{"compound": "MgZnPt₆", "space_group": "Fm3̄m, #225", "system": "(111)-plane biaxial strain: -2.4%", "method": "r2SCAN", "a-axis length [Å]": 7.751, "density ρ [g/cc]": 18.00, "mean nearest-neighbour distance [Å]": 2.699, "smallest first-neighbour distance of magnesium [Å]": 2.699, "maximum first-shell bond length around magnesium [Å]": 2.781, "εzz (z normal to the (111) plane) [%]": 1.979}
{"compound": "Pb3SnSe4", "space_group": "C2/m", "method": "HSE06", "smallest first-neighbour distance of lead [Å]": 3.068, "maximum first-shell bond length around lead [Å]": 3.097}
{"compound": "C2H2Cl4", "space_group": "P21/c", "system": "at 1 GPa", "method": "r²SCAN+rVV10", "theoretical minimum direct energy gap [eV]": 5.355}
{"compound": "YInMn₂O₇", "space_group": "Imma, #74", "method": "PBEsol", "net magnetic moment μ [μB per atom]": 0.55}
{"compound": "BiSbTe₃", "system": "isolated sheet", "method": "MS2", "EA [eV]": 4.33}
{"compound": "TiNbN₂", "space_group": "P4/mmm, #123", "system": "(001)-plane biaxial strain: +0.8%", "method": "HSE06", "remark": "doubtful", "E_strain [meV atom⁻¹]": 2.964}
{"compound": "TaP", "space_group": "I4₁md, #109", "system": "+2% strain along the [001] axis, no transverse cell relaxation", "method": "WC", "theoretical energy band gap [eV]": 0.00, "measured": "unstrained TaP (I41md): band gap 0 eV (metallic, no gap)"}
{"compound": "LiIn₃P₂Te₂", "space_group": "P4̄m2, #115", "method": "PBEsol", "bulk elastic modulus [GPa]": 42}